r²SCAN run on HfNb₂TiO₈ (Pm, no. 6), -2.4% uniaxial strain along [100] finished: volume = 11.6 Å³/atom
GGA-PBEsol run on C14 ZrOs₂, -1.2% biaxial strain in the (0001) plane finished: density of states within about 0.4 eV of the Fermi level = 0.852 states/eV per atom, energy relative to the unstrained cell = 7.581 meV/atom, mean in-plane stress, positive in tension = -6.240 GPa
GGA-PBE run on Ag₂PdO₂ (Immm, no. 71), +3.6% biaxial strain in the (001) plane, other dimensions held (remark: doubtful) finished: energy relative to the unstrained cell = 24.37 meV/atom
PET-OMAD-S (machine-learned potential) run on VMoN2 (R-3m) (remark: without LO-TO splitting) finished: highest zone-center phonon frequency = 608 cm-1
GGA-PBE run on L12 Ni₃Pt finished: net magnetic moment = 0.61 μB/atom; vs experiment: saturation moment per atom 0.38 μB (Cu3Au type (L1_2), ordered, annealed, ordered; extrapolated to 0 K)
GGA-PBE run on Sr₂YSbO₆ (I4/m, no. 87) finished: mean electron effective mass = 0.41 m_e
GGA-PBE run on Fe₂CoPd (P4/mmm, no. 123) finished: calculated band gap = 0.00 eV
PET-MAD-S 1.6 (machine-learned potential) run on Ti2MoCN2 (P3m1) finished: bulk modulus = 269 GPa
DFT-LDA run on Mg2SSe (P3m1) finished: shear modulus (Hill average) = 15.66 GPa, Young's modulus (Hill average) = 42.84 GPa, elastic constant C11 = 78.93 GPa, elastic constant C12 = 47.48 GPa, elastic constant C13 = 41.75 GPa
GGA-PBE run on CoPt2Cu (I-4m2) finished: density of states within about 0.2 eV of the Fermi level = 0.975 states/eV per atom, mean Fermi velocity = 2.811 10⁵ m/s, spin polarisation near the Fermi level = -53.66 %, largest spin moment on one atom = 1.898 μB
DFT-LDA run on LaPbAlZrO₆ (F4̄3m, no. 216) finished: mean electron effective mass = 0.68 m_e
GGA-PBEsol run on Cd₂MnO₄ (Fmmm, no. 69), at 2.5 GPa finished: lattice constant a = 5.131 Å, lattice constant b = 5.132 Å, lattice constant c = 11.78 Å, density = 7.365 g/cm³, mean distance to the nearest neighbour = 1.953 Å, shortest distance from O to its first shell of neighbours = 1.814 Å
EAM (force field) run on CoAuAl₃ (P3m1, no. 156), +1% uniaxial strain along [0001] finished: volume = 17.0 Å³/atom
r²SCAN run on cubic dicalcium germanide finished: volume = 30.9 Å³/atom; vs experiment: Ca2Ge (P63mc): volume 31.39 Å³/atom (diffraction)
HSEsol run on MoTa₂VO₈ (Cm, no. 8), -0.5% biaxial strain in the (001) plane finished: largest spin moment on one atom = 1.693 μB
r²SCAN run on Al2CTe (R3m) (remark: doubtful: it includes the strain energy of another functional's geometry) finished: formation energy = -0.06 eV/atom